DFT results

We ran SCAN on rhombohedral BiRuLa2O6 [No. 146] (external pressure of 2.5 GPa) and found that its near-Fermi-level density of states (DOS, window half-width ≈ 0.2 eV) is 0.340 states/eV per atom, its DOS spin polarization near EF is -100 % and its maximum spin magnetic moment on a single atom is 0.801 Bohr magnetons. When ZrSi4GeN8 [I-4] (+1.6% biaxial strain in the (001) plane) is calculated with r2SCAN (remark: doubtful), the harmonic mean of the directional hole effective masses is 2.126 m_0. When ZnSe (zinc blende, F-43m) is measured, the highest zone-centre phonon is 205 cm⁻¹ (powder, 300 K, Raman scattering). When hexagonal zinc monoselenide is calculated with revPBE+D3 (remark: without LO-TO splitting), the highest Γ-point phonon frequency is 226 cm^-1. We ran LDA on ZrMoSn2S4Se4 [P3m1] and found that its near-Fermi-level density of states (DOS, window half-width ≈ 0.4 eV) is 0.408 states/eV per atom.